Simulation summary

When InSnBi (I4mm, No. 107) is calculated with r²SCAN+rVV10, the volume is 27.9 Å3/atom.
We ran r²SCAN+rVV10 on ThCl4 (I4_1/a, No. 88) and found that its volume is 26.4 Å3/atom. When ThCl4 (I41/amd) is measured, the volume is 26.88 Å³/atom (diffraction).